Relaxed structures from a DFT study of interstitial Mg in ZnS (F-43m)

They can include metastable forms and reference structures, such as a clean host or a free molecule. Learned potentials proposed many of the starting structures, and made any amorphous part.

A periodic cell (MgS27Zn27), relaxed in DD-RSH-CAM with forces of up to 0.14 eV/Å left:
55
Lattice="-8.0852 0 8.0852 0 8.0852 8.0852 -8.0852 8.0852 0" pbc="T T T"
Zn -2.502 0.303 2.506
Zn -2.715 5.36 2.7
S -4.053 3.985 4.033
S -6.74 6.691 4.009
S -9.302 9.527 4.044
Zn -8.192 7.952 5.331
Zn -8.147 2.763 5.405
Zn -5.387 5.361 5.369
Zn -2.674 8.068 5.411
Zn -10.79 10.74 5.38
Zn -8.078 13.433 5.422
Zn -5.575 0.301 5.58
Zn -5.718 10.604 5.685
S -9.571 6.586 6.605
S -6.749 4.06 6.745
S -4.015 6.675 6.73
S -9.411 12.063 6.759
S -6.867 9.119 6.855
S -12.126 9.528 6.869
Zn -10.762 2.759 8.023
Zn -10.842 7.954 7.984
Zn -8.092 5.427 8.082
Zn -16.163 8.095 8.09
Zn -8.093 10.677 8.086
Zn -10.748 13.434 8.089
Zn -5.439 13.435 8.094
Zn -5.388 2.811 8.174
Zn -5.343 7.929 8.185
S -9.327 9.128 9.316
S -4.047 9.495 9.289
S -9.426 4.057 9.423
S -12.163 6.69 9.435
S -14.822 9.461 9.431
S -6.761 12.049 9.414
S -9.422 14.829 9.429
S -12.039 12.108 9.518
S -6.615 6.557 9.562
Zn -10.502 10.611 10.469
Zn -8.082 13.434 10.735
Zn -7.994 2.808 10.783
Zn -7.989 7.935 10.831
Zn -13.504 8.089 10.754
Zn -5.389 10.702 10.778
Zn -13.072 13.774 11.175
S -9.428 12.022 12.002
S -12.221 15.811 12.031
S -12.125 9.412 12.134
S -6.878 9.499 12.124
S -9.44 6.674 12.157
S -14.736 12.101 12.221
Mg -11.927 11.811 12.353
Zn -11.193 14.036 13.052
S -9.427 9.433 14.826
S -12.267 12.011 14.839
S -14.823 14.829 14.831

A periodic cell (MgS27Zn27, charge +1, net moment 1 μB), relaxed in DD-RSH-CAM:
55
Lattice="-8.0852 0 8.0852 0 8.0852 8.0852 -8.0852 8.0852 0" pbc="T T T"
Zn -2.687 0.013 2.692
Zn -5.38 2.699 2.709
Zn -8.079 5.399 2.683
Zn -2.696 5.39 2.7
Zn -5.395 8.085 2.693
Zn -8.083 10.774 2.698
S -4.041 4.048 4.042
S -6.73 6.725 4.037
S -9.436 9.437 4.044
Zn -8.088 8.08 5.33
Zn -5.395 0.012 5.397
Zn -2.708 2.701 5.381
Zn -5.387 5.387 5.388
Zn -2.693 8.086 5.395
Zn -8.09 13.483 5.408
Zn -10.633 5.541 5.538
Zn -5.556 10.618 5.556
S -6.736 4.03 6.739
S -4.035 6.727 6.735
S -12.131 9.435 6.738
S -9.445 12.124 6.726
S -9.354 6.806 6.821
S -6.824 9.336 6.83
Zn -8.087 0.011 8.087
Zn -8.086 5.326 8.089
Zn -10.844 8.081 8.087
Zn -5.326 8.081 8.09
Zn -13.473 10.777 8.089
Zn -8.085 10.848 8.088
Zn -2.695 10.775 8.081
Zn -10.764 13.483 8.079
Zn -5.407 13.484 8.091
S -9.435 4.027 9.438
S -12.138 6.725 9.441
S -6.814 6.805 9.357
S -9.346 9.339 9.35
S -14.817 9.436 9.438
S -4.037 9.436 9.437
S -6.723 12.126 9.449
S -9.434 14.825 9.436
S -12.109 12.121 9.483
Zn -5.534 5.54 10.639
Zn -10.618 10.625 10.618
Zn -8.084 8.081 10.844
S -9.436 6.728 12.141
S -6.737 9.434 12.135
S -12.129 9.489 12.13
S -14.773 12.117 12.149
Mg -12.132 12.118 12.133
S -9.485 12.123 12.113
S -12.123 14.776 12.132
Zn -8.089 10.779 13.475
S -9.435 9.436 14.817
S -12.145 12.12 14.774
S -14.823 14.83 14.823

A periodic cell (MgS27Zn27), relaxed in HSE06 with forces of up to 0.14 eV/Å left:
55
Lattice="-8.0852 0 8.0852 0 8.0852 8.0852 -8.0852 8.0852 0" pbc="T T T"
Zn -2.507 0.295 2.509
Zn -2.71 5.358 2.7
Zn -5.426 8.081 2.661
S -4.053 3.99 4.032
S -6.736 6.685 4.011
S -9.317 9.518 4.049
Zn -8.182 7.958 5.331
Zn -8.14 2.753 5.402
Zn -5.387 5.358 5.375
Zn -2.668 8.062 5.418
Zn -10.788 10.751 5.383
Zn -8.082 13.44 5.428
Zn -5.574 0.294 5.575
Zn -5.712 10.608 5.674
S -9.572 6.606 6.603
S -6.752 4.054 6.747
S -4.019 6.676 6.734
S -6.859 9.141 6.848
S -9.407 12.064 6.762
S -12.122 9.518 6.854
Zn -10.767 2.749 8.03
Zn -10.842 7.96 7.993
Zn -8.078 0.017 8.091
Zn -8.094 5.427 8.079
Zn -8.089 10.689 8.09
Zn -10.741 13.441 8.085
Zn -5.445 13.441 8.098
Zn -5.384 2.798 8.161
Zn -5.346 7.939 8.18
S -9.334 9.149 9.323
S -4.05 9.492 9.299
S -9.425 4.051 9.421
S -12.161 6.685 9.437
S -14.823 9.464 9.432
S -6.758 12.053 9.416
S -9.42 14.833 9.427
S -12.028 12.096 9.489
S -6.618 6.572 9.557
Zn -10.512 10.614 10.474
Zn -8.077 13.439 10.729
Zn -8.008 2.796 10.788
Zn -7.993 7.943 10.826
Zn -5.388 10.707 10.779
Zn -13.07 13.762 11.177
S -9.402 12.009 11.988
S -12.233 15.812 12.02
S -12.125 9.393 12.134
S -6.87 9.495 12.12
S -9.436 6.675 12.154
S -14.763 12.089 12.232
Mg -11.912 11.81 12.365
Zn -11.194 14.049 13.054
S -9.428 9.435 14.826
S -14.827 14.834 14.835
S -12.279 12 14.863
